Calculated properties

| Crystal | Symmetry | System | Method | Remark | Result | experiment |
|---|---|---|---|---|---|---|
| Mo₃ReS₈ | Pmm2 | - | LAK | doubtful: it includes the strain energy of another functional's geometry | ΔHf -0.8 eV atom⁻¹ | - |
| Ca3ZnF8 | Cmmm | - | GW (G0W0@PBE) | - | calculated E_gap 8.4 eV | - |
| CeZn₅ | P6/mmm | - | revPBE | - | net magnetic moment μ 0.1 μ_B/atom | - |
| GeO | - | two-dimensional crystal | GGA-PBEsol | - | EA 3.1 eV | - |
| VFe2PtSb8 | P2/m | - | GGA-PBE | - | net magnetic moment μ 0.0 μ_B/atom | - |
| SrPbS₃ | R3m | - | PET-MAD-S 1.6 (machine-learned potential) | - | ΔHf -0.9 eV atom⁻¹ | - |
| Mn | Im3̄m | - | GGA-PBE | - | volume per atom 11 Å3/atom | Mn (I-43m): volume 12.21 Å³/atom (298 K, diffraction) |
| WMoN₂ | P3m1 | -1.2% biaxial strain in the (0001) plane | GGA-PBE | - | strain perpendicular to the (0001) plane 0.851 % | - |
| FePTe3 | C2/m | - | vdW-DF-C09 | - | calculated E_gap 0.0 eV | - |
| TiSi₂C₃ | P3m1 | - | GW (G0W0@PBE) | - | calculated minimum direct energy gap 1.903 eV | - |
| Cu₂ZnSnO₄ | P3̄m1 | at 8 GPa | SevenNet-l3i5 (machine-learned potential) | - | volume per atom 13 Å3/atom | - |
| Nb₇MoN₈ | Pmm2 | - | GGA-PBEsol | - | N(E) within ~0.4 eV of EF 0.226 states/eV per atom | - |
| LiAg3Ir2O6 | C2/m | -2% uniaxial strain along [010] | MACE-MPA-0 (machine-learned potential) | - | volume per atom 13 Å3/atom | unstrained LiAg3Ir2O6 (C2/m): volume 12.60 Å³/atom (298 K, diffraction) |
| MgScGe₂ | Amm2 | -1.6% biaxial strain in the (001) plane | GGA-PBEsol | - | lattice constant a 3.686 Å; lattice parameter b 3.976 Å; lattice parameter c 10.05 Å; mass density 4.836 g/cc; average nearest-neighbor distance ⟨dNN⟩ 2.651 Å; minimum distance from Sc to its nearest neighbors 2.746 Å | - |
| Sc2PtLi | Fm-3m | - | PET-OMAD-S (machine-learned potential) | - | volume per atom 17 Å3/atom | - |
| Sn₂PtS₅Se | P3m1 | +1% uniaxial strain along [0001], other dimensions held | r²SCAN+rVV10 | doubtful: it includes the strain energy of another functional's geometry | total energy per atom referenced to zero strain -1.846 meV atom⁻¹ | - |
| SnGe3Si2N8 | Pm | +2.4% biaxial strain in the (001) plane | r²SCAN | - | total energy per atom referenced to zero strain 11.71 meV atom⁻¹; avg. in-plane stress (+ = tension) 6.133 GPa | - |
| V₅B₂Si | I4/mcm | +1% uniaxial strain along [110] | r²SCAN | - | N(E) within ~0.4 eV of EF 0.403 states/eV per atom; total energy per atom referenced to zero strain 1.457 meV atom⁻¹; tension-positive uniaxial stress 4.173 GPa | - |
| CuInSn | I4mm | at 2 GPa | r²SCAN | doubtful | N(E) within ~0.2 eV of EF 0.449 states/eV per atom; mean magnitude of the group velocity on the Fermi surface 9.854 10⁵ m/s | - |
| InGaSeTe | P6̄m2 | at 4 GPa | LDA | - | calculated E_gap 0.0 eV | - |
| Hf2N2S | P63/mmc | - | PET-MAD-S 1.6 (machine-learned potential) | - | volume per atom 14 Å3/atom | - |
| Au₂MnGeS₄ | I4̄2m | - | GGA-PBE | - | N(E) within ~0.2 eV of EF 0.109 states/eV per atom; spin polarization near the Fermi level 23.86 %; largest local spin magnetic moment μ_spin 4.494 μ_B | - |
| Al₄HfTaC₅ | R3m | - | GGA-PBE | - | calculated E_gap 0.0 eV | - |
| LiTaO3 | R3 | R3 order with 61% unlike pairs | GGA-PBE | - | mass density 6.571 g/cc; average nearest-neighbor distance ⟨dNN⟩ 1.926 Å; lattice constant a 5.269 Å; lattice parameter c 29.74 Å | LiTaO3 (R3c): density 7.454 g/cm³ |